| formula | symmetry | system | theory | remark | result | measured |
|---|---|---|---|---|---|---|
| hexagonal TaCu<sub>2</sub> | P6/mmm | - | DFT (LDA) | - | mean atomic volume 13.0 Å^3/atom | - |
| rhombohedral Ge<sub>5</sub>SnN<sub>8</sub> | R-3m | - | GLLB-SC | doubtful | hole eff. mass (directional harmonic avg.) 0.926 m0 | - |
| Ba2Nb2O7 | C2/m | - | PET-OMAD-S (machine-learned potential) | - | K<sub>0</sub> 51 GPa | - |
| tetragonal YIn<sub>2</sub>Al | P4/mmm | - | vdW-DF2 | - | formation energy from the elements -0.27 eV per atom | - |
| monoclinic LaAg<sub>3</sub>Zn | Cm | - | DFT (PBEsol) | - | aggregate compressional wave velocity V<sub>P</sub> 3.380 km s⁻¹; v<sub>t</sub> (polycrystal) 1.299 km s⁻¹; Debye temperature from elastic constants 160.5 K | - |
| trigonal Mg<sub>3</sub>CdO<sub>4</sub> | P3m1 | - | DFT (PBEsol) | - | K<sub>0</sub> 115 GPa | - |
| B1 magnesium telluride | - | +1% biaxial strain in the (001) plane | DFT (r2SCAN) | - | mean atomic volume 26.6 Å^3/atom | unstrained MgTe (P63mc): volume 32.42 Å³/atom (diffraction) |
| vacancy-ordered double perovskite Cs2HfBr6 | Fm-3m | - | DFT (PBEsol) | - | mean atomic volume 34.8 Å^3/atom | - |
| InB3As4 | Cm | - | MACE-MPA-0 (machine-learned potential) | without LO-TO splitting | ω<sub>max</sub>(Γ) 437 cm-1 | - |
| tetragonal Ti<sub>2</sub>Rh<sub>2</sub>AsP | P-4m2 | - | DFT (PBEsol) | - | C<sub>13</sub> 153.0 GPa; C<sub>33</sub> 235.8 GPa; C<sub>44</sub> 81.11 GPa; Poisson's ratio ν<sub>H</sub> in the Hill approximation 0.346; aggregate compressional wave velocity V<sub>P</sub> 6.092 km s⁻¹; v<sub>t</sub> (polycrystal) 2.957 km s⁻¹ | - |
| orthorhombic Ga<sub>2</sub>Al<sub>3</sub>P<sub>3</sub>As<sub>2</sub> | Imm2 | - | GFN1-xTB (tight binding) | - | mean atomic volume 22.0 Å^3/atom | - |
| BaAlGaSe4 | Ama2 | +3% uniaxial strain along [001] | hybrid DFT (HSE06) | - | theoretical min. direct gap 3.486 eV | - |